r2SCAN+D4 gives a (100)-oriented tetragonal LaInO surface (space group P4/nmm) (10.1 Å thin film) a density of states within about 0.2 eV of the Fermi level of 0.212 states/eV per atom.

SOGGA predicts that a substitutional Sn impurity at the Pt site (Sn_{Pt}) (next to 2 Cu and 10 Pt) in cubic Pt7Cu (space group Fm-3m) (1-in-28 replacement) has a density of states within about 0.4 eV of the Fermi level of 1.092 states/eV per atom.

OFR2 predicts that tetragonal SrRhGa6 (space group P4/mmm) has a density of states within about 0.4 eV of the Fermi level of 0.341 states/eV per atom.

DFT-LDA gives a (010)-oriented orthorhombic HCdOF surface (space group Pmn2_1) (11.0 Å thin film) a surface energy of 0.48 J/m2.

As measured, CsYbS2 (P63/mmc) has a = 4.022 Å. r2SCAN meta-GGA gives hexagonal CsYbS2 (space group P6_3/mmc) a lattice constant a of 4.058 Å and a lattice constant c of 15.99 Å.

SOGGA predicts that tetragonal AgCuAlInTe4 (space group I-4) has a shear modulus (Hill average) of 18.60 GPa, a Young's modulus (Hill average) of 49.95 GPa, an energy of mixing from AgCuAl2Te4 and AgCuIn2Te4 in the I-42m structure of -2.400 meV/atom, a Poisson's ratio (Hill average) of 0.343, a longitudinal speed of sound in a polycrystal of 3.652 km/s and a transverse speed of sound in a polycrystal of 1.787 km/s.

DFT (PBEsol) gives Y substituting for Hf in Hf3VC4 (space group Pm-3m) (1 in 12) a substitution energy of 2.13 eV.

r2SCAN+D4 predicts that monoclinic Rb2CaZn2S4 (space group C2/m) has a theoretical band gap of 2.95 eV.

DFT (PBEsol) gives the (100) surface of LuZnSn2 (space group P4/nmm) (8.5 Å film) a density of states within about 0.2 eV of the Fermi level of 0.622 states/eV per atom.

vdW-DF2 gives hexagonal Y3RuAl3Sn2 (space group P-62m) a density of states within about 0.2 eV of the Fermi level of 0.387 states/eV per atom.

r2SCAN meta-GGA predicts that a sheet of RhTeBr (space group P3m1) (3 layers) (remark: doubtful) has an ionization energy of 4.04 eV.

r2SCAN meta-GGA gives a (10-10)-oriented trigonal Ba2Pt4InSn surface (space group P-3m1) (4.0 Å thin film) a surface energy of 1.10 J/m2.